Calculated properties

HSE06 predicts that ScPt₂Sn (space group P4/mmm, no. 123) has a calculated energy band gap of 0.0 eV.
r²SCAN predicts that SrCuF₄ (space group I4/mcm, no. 140) has a calculated energy band gap of 2.3 eV.
LC-ωPBE predicts that AsSCl (space group P6₃mc, no. 186) has a calculated energy band gap of 6.1 eV.
HSE06 gives MgScIrSn (space group F4̄3m, no. 216) a calculated energy band gap of 1.0 eV.
HSE06 gives MgZr₂Au (space group P4mm, no. 99) a calculated energy band gap of 0.0 eV.
HSE06 gives CaRuPtSi₂ (space group I4̄m2, no. 119) a calculated energy band gap of 0.0 eV.
HSE06 predicts that Ag₂ScGaSSe₃ (space group P1, no. 1) has a calculated energy band gap of 2.5 eV.
r²SCAN+D3(BJ)-ATM gives Li₂RaGeSe₄ (space group I4̄2m, no. 121) a calculated energy band gap of 1.9 eV.
r²SCAN+SOC gives Mg₂Rh (space group C2/c, no. 15) a calculated energy band gap of 0.0 eV.
evGW0@r²SCAN predicts that CaNiF6 (space group R-3) has a calculated energy band gap of 6.4 eV.
PBEsol predicts that ordered HgAs₁.₅P₀.₅ (space group Pc, no. 7) has a calculated energy band gap of 0.5 eV.
HSE06 predicts that ordered Mg₀.₂₅Zn₀.₇₅S (space group P3m1, no. 156) has a calculated energy band gap of 3.5 eV. Experiment gives Mg0.25Zn0.75S (alloy, P63mc) a band gap of 3.95 eV (film, 300 K, optical transmission).
LDA predicts that B2 VRu (space group Pm-3m) (+4.5% uniaxial strain along [111]) has a calculated energy band gap of 0.0 eV. As measured, unstrained VRu (CsCl type, Pm-3m) has a band gap of 0 eV (a metal, no gap).
HSE06 predicts that Ti₃S₂Se₃Te (space group P3m1, no. 156) (+5.4% shear deformation between [112̄0] and [11̄00]) has a calculated energy band gap of 0.0 eV.
HSE06 predicts that LaCdO₂Br (space group I4mm, no. 107) has a calculated energy band gap of 2.6 eV.
HSE06 gives Ti₂PtIn (space group P4/mmm, no. 123) a calculated energy band gap of 0.0 eV.
TASK predicts that CsRbSn2F6 (space group Pm) (on the lattice of CsRbGe2F6) has a calculated energy band gap of 3.2 eV.
r²SCAN gives RbPtO₆Cl (space group P312, no. 149) (+1% strain applied along the [0001] axis) a calculated energy band gap of 2.1 eV.
HSE06 gives TaVN₂ (space group P321, no. 150) a calculated energy band gap of 0.0 eV.
PBEsol predicts that SnCSi (space group P3m1, no. 156) has a calculated energy band gap of 0.0 eV.
LDA+SOC gives tetragonal silver thiogallate ((001)-plane biaxial strain: -4.5%) a calculated energy band gap of 0.9 eV. Experiment gives unstrained AgGaS2 (I-42d) a band gap of 2.73 eV.
GW (G₀W₀@PBE) predicts that Na₂HgSiS₃Se (space group Cm, no. 8) (using the Ag₂HgSiS₃Se cell parameters) has a calculated energy band gap of 2.4 eV.
PBE0 predicts that hexagonal indium nitride has a calculated energy band gap of 1.4 eV. As measured, InN (P63mc) has a band gap of 0.69 eV (wurtzite, 298 K).
DD-RSH-CAM gives rhombohedral BiAlO₃ (space group R3c, no. 161) (+6.75% shear deformation between [11̄00] and [112̄0]) a calculated energy band gap of 4.3 eV.
HSE06 gives yttrium nickelate (space group R3̄c, no. 167) a calculated energy band gap of 0.0 eV.
DD-RSH-CAM gives zinc orthostannate (space group Pbam, no. 55) a calculated energy band gap of 4.5 eV.
r²SCAN+D3(BJ) predicts that CuAg₃Ge₂S₄Te₂ (space group P1, no. 1) has a calculated energy band gap of 0.4 eV.
PBEsol gives SrAlO₃ (space group Pm3̄m, no. 221) (+3% shear deformation between [110] and [001]) a calculated energy band gap of 0.0 eV.
revTPSS gives ordered Ge₀.₁₂₅Si₀.₈₇₅ (space group I4̄2m, no. 121) ((001)-plane biaxial strain: +3%) (remark: doubtful: the gap is so narrow that the bands may be crossed or inverted) a calculated energy band gap of 0.0 eV.
HSE12s gives CoBiS (space group Pmn2₁, no. 31) (remark: doubtful) a calculated energy band gap of 0.3 eV.
HSE06 predicts that ordered PbCdS₁.₅Te₀.₅ (space group Pm, no. 6) has a calculated energy band gap of 1.7 eV.
vdW-DF3-opt2 predicts that ordered Al₀.₅Ga₀.₅N (space group P4/mmm, no. 123) has a calculated energy band gap of 0.9 eV.